Calculated properties

the trigonal ordered Cd0.5Zn0.5S (11-20) surface (No. 156) (3.9 Å thick film) was studied in PBEsol, where its ionization potential equals 6.25 eV.

Within PBE, the (11-20) surface of AlBN2 (P3m1) (5.7 Å film) is found to have an ionization potential of 5.25 eV.

The (110) surface of Cs3CoF6 (Fm-3m) (10.2 Å film) was studied in HSE06 (remark: not the ground state; doubtful: the run may have ended in a false, metastable or unconverged electronic or spin state), where its ionization potential equals 6.58 eV.

Within LAK, the rhombohedral ordered In0.8Al0.2P (11-20) surface (No. 160) (8.2 Å thick film) is found to have an ionization potential of 5.73 eV.

Within PBE, a (110)-oriented slab of indium monoantimonide (InSb) (slab thickness of about 9 Å) is found to have an ionization potential of 4.59 eV.

Within r2SCAN, an isolated sheet of 2H-WSSe (No. 186) (2 monolayers) (remark: doubtful) is found to have an ionization potential of 5.87 eV.

Within PBEsol, the rhombohedral Pb4SnSe5 (010) surface (No. 166) (4.3 Å thick film) is found to have an ionization potential of 4.67 eV.

Within PBE, the (11-20) surface plane of rhombohedral rubidium hexafluoroarsenate(V) (RbAsF6) (No. 148) (7.8 Å thick film) is found to have an ionization potential of 9.44 eV.

Within MS2, the (11-20) surface of In4AlP4As (R3m) (6.2 Å film) is found to have an ionization potential of 5.43 eV.

Within WC, the orthorhombic LiSi2N3 (110) surface (No. 36) (13.8 Å thick film) is found to have an ionization potential of 5.47 eV.

An isolated sheet of orthorhombic antimony(III) sulfide (Sb2S3) (No. 62) (2 monolayers) was studied in PBE+D3(BJ), where its ionization potential equals 5.34 eV.

Within r2SCAN, an isolated sheet of hexagonal hafnium(IV) sulfide (HfS2) (No. 194) (1L) is found to have an ionization potential of 7.23 eV.

Within r2SCAN+rVV10, an isolated sheet of rhombohedral GST-124 (GeSb2Te4) (No. 160) (1L) (remark: doubtful) is found to have an ionization potential of 5.25 eV.

Within revPBE, the rhombohedral ordered In0.5Ga0.25Al0.25Sb (11-20) surface (No. 160) (4.6 Å thick film) is found to have an ionization potential of 4.71 eV.

Within HSE06, a (110)-oriented slab of gallium(III) antimonide (GaSb) (t ≈ 9 Å, outermost Sb atoms replaced with Bi) is found to have an ionization potential of 4.36 eV.

Within PBE, the (110) surface of rock-salt CaO (Fm-3m) (3.4 Å film) is found to have an ionization potential of 3.83 eV.

Within revPBE, a (100)-oriented slab of In3PAsSb (~9 Å slab cut parallel to {100} of the tetragonal parent structure, with Bi occupying the outermost As sites) is found to have an ionization potential of 4.14 eV.

A sheet of Bi2Br3I3 (Cm) (2 layers) was studied in PBE0@PBE (remark: doubtful), where its ionization potential equals 7.35 eV.

The (010) surface of BaNCSCl (P21/m) (9.2 Å film) was studied in PBE, where its ionization potential equals 5.60 eV.

the orthorhombic ordered Ba3Si0.5Ge0.5I2 (010) surface (No. 43) (7.1 Å thick film) was studied in HSE06@PBE, where its ionization potential equals 2.80 eV.

Within TPSS, the monoclinic TiGeO4 (001) surface (No. 14) (9.8 Å thick film) is found to have an ionization potential of 6.82 eV.

Within LDA, an isolated sheet of 3R-molybdenum(IV) sulfide (No. 160) (4 monolayers) (remark: doubtful) is found to have an ionization potential of 5.26 eV. When MoS2 (2H monolayer, P63/mmc) is measured, the ionisation energy is 6.02 eV (monolayer, UPS).

the orthorhombic ordered In0.2Ga0.4Al0.4As (010) surface (No. 44) (6.1 Å thick film) was studied in RPBE, where its ionization potential equals 4.82 eV.

A (11-20)-oriented slab of HfSiC2 (~10 Å thick, indexed on the ordered crystal's axes, outermost Hf replaced by V) was studied in PBEsol, where its ionization potential equals 4.46 eV.